DFT results

DFT-PBEsol run on HfSi3O8 [C2/m], +2.25% shear strain between [010] and [100] finished: mean distance to the nearest neighbour = 1.806 Å, shortest distance from O to its first shell of neighbours = 1.750 Å, longest distance from O to its first shell of neighbours = 1.914 Å
DFT-PBE run on WMoTe4, sheet (remark: without LO-TO splitting) finished: highest zone-center phonon = 276 cm⁻¹
MACE-MPA-0 (machine-learned potential) run on Bi1 In4 P2 Sb1 [R3m] finished: formation energy = -0.08 eV per atom
DFT-PBE run on cubic perovskite SrFeO3 [Pm-3m], spins ferromagnetic finished: lattice constant a = 3.850 Å, density = 5.573 g/cm³, mean distance to the nearest neighbour = 2.084 Å; vs measured: SrFeO3 (Pm-3m): a = 3.85 Å; SrFeO3 (perovskite, Pm-3m): density 5.488 g/cm³ (from unit-cell volume)